{"compound": "CoNbO4", "space_group": "C2/m", "system": "(110) face, 7.2 Å film", "method": "PET-MAD-S 1.6 (machine-learned potential)", "surface formation energy [J m-2]": 1.0}
{"compound": "ordered Ge0.25Si0.75O2", "space_group": "P2/m", "method": "HSE06@PBE", "computed max. energy gap near EF [eV]": 5.900, "computed HOMO-LUMO energy gap ΔEHL [eV]": 5.900}
{"compound": "ordered Hf0.25Zr0.75N", "space_group": "Pm-3m", "system": "nitrogen-site oxygen (next to 6 Zr), 1 in 16", "method": "MACE-MPA-0 (machine-learned potential)", "substitutional energy [eV]": -1.6}
{"compound": "α-GeSe", "space_group": "Pnma", "system": "sheet, 2 layers", "method": "HSE06@PBE", "computed energy gap [eV]": 1.5, "lab value": "GeSe (Pnma): band gap 1.26 eV (nanostructure, 4 layers, diffuse reflectance)"}
{"compound": "PdMg3", "space_group": "Pm-3m", "system": "(111) face, 7.2 Å film", "method": "DFT (PBEsol)", "electron work function [eV]": 4.0}
{"compound": "ordered Cs0.75Rb1.25O", "space_group": "Cm", "method": "revPBE", "computed energy gap [eV]": 0.7}
{"compound": "HfSi4C5", "space_group": "Imm2", "method": "DFT (PBEsol)", "computed energy gap [eV]": 0.7}
{"compound": "Co3NiSi8", "space_group": "Cmmm", "system": "neutral cobalt self-interstitial, 24-atom cell, from the pure elements", "method": "DFT (PBE)", "remark": "doubtful: it includes the strain energy of another functional's geometry", "defect formation enthalpy ΔHf [eV]": 0.2}
{"compound": "InGa5Te5Se", "space_group": "Cm", "method": "DFT-LDA", "computed energy gap [eV]": 0.5}
{"compound": "Pb2Si", "space_group": "Imm2", "system": "(010) face, 6.9 Å film", "method": "DFT (PBE)", "remark": "doubtful: the cells may differ in a second way, such as a distortion that only some of them made, so their differences needn't come from the stated change", "DOS near EF (about ±0.2 eV) [states/eV per atom]": 0.390}
{"compound": "Ge2SnN4", "space_group": "Pm", "method": "DFT (PBEsol)", "volume [Å³ per atom]": 14}
{"compound": "Zn2SSe", "space_group": "Pmc21", "method": "DFT (PBE)", "a [Å]": 3.949, "cell parameter along the b axis [Å]": 6.839, "lattice constant c [Å]": 6.476, "calculated density [g/cm³]": 4.591, "mean nearest-neighbour distance [Å]": 2.393, "minimum nearest-neighbour distance [Å]": 2.363}